DFT results

Crystal & Space group & System & Theory & Remark & Result & expt. \\
\hline
LuYCl6 & C2 & - & PET-MAD-S 1.6+D3(BJ) (machine-learned potential) & - & formation energy per atom -2.67 eV atom⁻¹ & - \\
AlGaInN3 & Cm & - & PET-OMat-S (machine-learned potential) & - & bulk elastic modulus 156 GPa & - \\
B19 IrMo & Pmma & (100) surface, 6.7 Å slab & GGA-PBE & - & nearest-neighbor distance averaged over all atoms 2.660 Å; distance between the top and bottom atomic planes of the slab 4.331 Å; separation of the closest pair of atoms 2.654 Å & - \\
ordered Hf0.25Ti0.75Si & Pm & W-on-Hf substitution (WHf), 1 of 4 replaced & GGA-PBEsol & - & average DOS within approximately ±0.4 eV of the Fermi level 0.407 states/eV per atom & - \\
Cu3InGa2S3Se3 & P31m & - & PW91 & - & average DOS within approximately ±0.4 eV of the Fermi level 0.251 states/eV per atom & - \\
B19 PtTi & Pmma & Zn-on-Pt substitution (ZnPt), 1 of 16 replaced & r²SCAN & doubtful: it includes the strain energy of another functional's geometry & substitution energy 1.39 eV & - \\
ordered W0.25Mo0.75S2 & P-6m2 & Re-on-Mo substitution (ReMo) (site 2 of 2), dopant: Re, 16.7% & DFT-LDA & doubtful & net spin magnetization integrated over the cell 0.001 μ_B; largest single-site spin moment (m_max) 0.001 μ_B & - \\
Ag4KCsCl4IBr & Pm & neutral interstitial Li (Li_i), relative to the pure elements, supercell of 24 atoms & GGA-PBEsol & - & defect formation enthalpy ΔH_f -0.98 eV & - \\
rock-salt EuO & - & (001) surface, 9.9 Å slab & GGA-PBEsol & - & nearest-neighbor distance averaged over all atoms 2.396 Å; distance between the top and bottom atomic planes of the slab 7.444 Å; separation of the closest pair of atoms 2.389 Å & - \\
Sn4Cu3Au & P2/m & neutral Sn antisite on the Cu site (SnCu) (site 1 of 3), supercell of 32 atoms & GGA-PBE & - & avg. 1NN radial relaxation around the defect (+ outward, − inward) 0.180 Å; greatest distance moved by any host atom 0.230 Å & - \\
HfAlN2F & P-6m2 & Zn-on-Al substitution (ZnAl), dopant: Zn, 16.7% & GGA-PBE & - & theoretical widest band gap in the vicinity of the Fermi level 2.090 eV; theoretical occupied-unoccupied gap 0.000 eV & - \\
ordered In0.25Ga0.75As & Amm2 & Sn-on-Ga substitution (SnGa) (site 1 of 2), 1 of 12 replaced & r²SCAN & - & theoretical occupied-unoccupied gap 0.000 eV & - \\
θ-TaN & P-6m2 & - & PET-OMAD-S (machine-learned potential) & - & V/N 10.6 Å3/atom & volume 10.78 Å³/atom (diffraction) \\
GeSb2STe3 & R3m & atomically thin sheet, 2 monolayers & r²SCAN+rVV10 & doubtful & valence band maximum below the vacuum level 4.06 eV & - \\
OsLiO3 & R-3c & (11-20) surface, 10.2 Å slab & GGA-PBEsol & - & theoretical VBM–CBM gap 0.00 eV & - \\
HfLiGa & P-6m2 & (11-20) surface, 6.6 Å film & GGA-PBEsol & - & average DOS within approximately ±0.2 eV of the Fermi level 1.118 states/eV per atom & - \\
bcc Fe & Im-3m & (111) surface, 5.7 Å film & GGA-PBE & - & magnetic moment 2.66 μB per atom & - \\
WSSe & P-3m1 & atomically thin sheet, 3 monolayers & GGA-PBE & doubtful & valence band maximum below the vacuum level 5.17 eV & - \\
ordered In0.5Ga0.5Se & - & Cd-on-In substitution (CdIn) in a sheet, 1 of 9 replaced & r²SCAN+rVV10 & doubtful: it includes the strain energy of another functional's geometry & substitution energy 1.28 eV & - \\
ordered SnS0.5Se0.5 & Pmn21 & (100) surface, 8.2 Å slab & GGA-PBEsol & - & valence band maximum below the vacuum level 5.09 eV & - \\
antifluorite Na2O & - & neutral O vacancy defect (VO), in the oxygen-rich limit, using a cell of 48 atoms & GGA-PBE & - & defect formation enthalpy ΔH_f 4.63 eV & - \\
w-InN & - & (10-10) surface, 6.2 Å slab & GGA-PBE & - & nearest-neighbor distance averaged over all atoms 2.092 Å; distance between the top and bottom atomic planes of the slab 4.184 Å; separation of the closest pair of atoms 2.068 Å & - \\
AlGa2P3 & Imm2 & (010) surface, 11.7 Å slab & GGA-PBE & - & E_surf 0.72 J/m^2 & - \\
InCuSe2 & R3m & I-on-Se substitution (ISe) (next to 1 Cu and 3 In), dopant: I, 12.5% & DFT-LDA & - & average DOS within approximately ±0.4 eV of the Fermi level 0.242 states/eV per atom & - \\